First-principles data

DFT (LDA) predicts that ScGeS3 [R-3] has a volume of 20.4 Å³/atom.
DFT (r2SCAN) gives Li2Ti3Ag4Cd [P4/mmm] a volume of 16.8 Å³/atom.
DFT (r2SCAN) predicts that inverse perovskite AlTi3N has a volume of 13.9 Å³/atom.
DFT (r2SCAN) gives PdBaP [No. 187] a volume of 24.4 Å³/atom.
DFT (r2SCAN) gives Cu6GeWS8 [No. 216] a volume of 18.9 Å³/atom. In the lab, Cu6GeWS8 (P63mc) shows a volume of 18.98 Å³/atom (diffraction).
optB86b-vdW gives PtPdTe3 [No. 166] a volume of 24.0 Å³/atom.
r²SCAN+rVV10 gives Sc2B2C [No. 166] a volume of 11.2 Å³/atom.
DFT-PBEsol gives ThRhSi2 [Cmcm] a volume of 18.2 Å³/atom.
DFT (r2SCAN) gives PbAlLa [No. 109] a volume of 28.2 Å³/atom.
DFT (r2SCAN) gives TlCdK [No. 74] a volume of 31.3 Å³/atom.
HSE06+D3 predicts that NaKH2 [No. 141] has a volume of 16.9 Å³/atom.
DFT (r2SCAN) gives Mn2NH [No. 123] a volume of 8.6 Å³/atom.